{"formula": "(010)-oriented Co2RhSc3Ge3 surface", "sg": "Amm2", "case": "5.5 Å thick film", "xc": "DFT-r2SCAN", "remark": "doubtful: the cells may be in different spin or electronic states, so their differences needn't come from the stated change", "E_surf [J m-2]": 1.96}
{"formula": "(110)-oriented GaRuMg surface", "sg": "I4mm", "case": "11.2 Å thick film", "xc": "DFT-PBEsol", "D(E) averaged from about 0.2 eV below to about 0.2 eV above E_F [states/eV per atom]": 0.646}
{"formula": "Nb3TaC2", "sg": "Pmn21", "case": "neutral niobium-site vacancy (site 1 of 3), 24-atom cell, chemical potentials of the pure elements", "xc": "PET-OMat-S (machine-learned potential)", "defect formation energy [eV]": 4.10}
{"formula": "(11-20)-oriented CrAgTe2 surface", "sg": "R-3m", "case": "5.9 Å thick film", "xc": "DFT (LDA)", "D(E) averaged from about 0.2 eV below to about 0.2 eV above E_F [states/eV per atom]": 0.323, "spin polarization near the Fermi level [%]": 94.15, "max. atomic spin moment m_s [μ_B]": 3.792}
{"formula": "WFeO4Cl", "sg": "P4/nmm", "case": "free-standing 2D crystal, 2 layers thick", "xc": "HISS", "remark": "not the ground state", "ionization potential (IP) [eV]": 9.74}
{"formula": "Al3Ti10Sb3", "sg": "P-62m", "case": "neutral antimony-site vacancy, 32-atom cell, chemical potentials of the pure elements", "xc": "r2SCAN+SOC", "defect formation energy [eV]": 4.15}
{"formula": "(11-20)-oriented PbRaTeO6 surface", "sg": "P312", "case": "8.3 Å thick film", "xc": "DFT-HSE06", "mean nearest-neighbour (NN) spacing [angstrom]": 1.991, "height difference between the highest and lowest nuclei in the film [angstrom]": 7.757, "minimum atomic pair distance r_min [angstrom]": 1.795}
{"formula": "(100)-oriented AlCuCo surface", "sg": "P21/m", "case": "3.8 Å thick film", "xc": "HSE03", "remark": "doubtful: it includes the strain energy of another functional's geometry", "E_surf [J m-2]": 1.71}
{"formula": "Al2Ru", "sg": "I4/mmm", "xc": "SCAN", "formation energy per atom [eV atom⁻¹]": -0.85}
{"formula": "dibismuth triselenide (Bi2Se3)", "sg": "P21/m", "xc": "DFT-HSE06", "minimum atomic pair distance r_min [angstrom]": 2.810}
{"formula": "Ru2B3", "sg": "P63/mmc", "case": "Pd substituting for Ru, 25% Pd", "xc": "DFT-r2SCAN", "D(E) averaged from about 0.4 eV below to about 0.4 eV above E_F [states/eV per atom]": 0.280}
{"formula": "(10-10)-oriented NaGeSb surface", "sg": "P63mc", "case": "10.4 Å thick film", "xc": "DFT-HSE06", "electron work function [eV]": 3.66}
{"formula": "(010)-oriented orthorhombic iridium monosilicide surface", "case": "8.1 Å thick film", "xc": "DFT-HSE06", "electron work function [eV]": 5.03, "observed": "IrSi (Pnma): work function 5.08 eV (photoemission in UHV)"}
{"formula": "Al2In2AsSb3", "sg": "Pm", "xc": "optB88-vdW", "remark": "doubtful: the k-points may have missed a band edge, or a crossing of bands", "calculated energy separation between the highest filled and lowest empty states [eV]": 0.175}
{"formula": "Al2InSb3", "sg": "Pm", "case": "neutral antimony antisite on the indium site (site 2 of 2), 48-atom simulation cell", "xc": "GW (G0W0@r2SCAN)", "remark": "doubtful", "calculated largest energy gap near the Fermi level [eV]": 0.562}
{"formula": "trivanadium tetrasulfide (V3S4)", "sg": "P63/m", "xc": "rMS-RPBEl", "D(E) averaged from about 0.4 eV below to about 0.4 eV above E_F [states/eV per atom]": 0.504}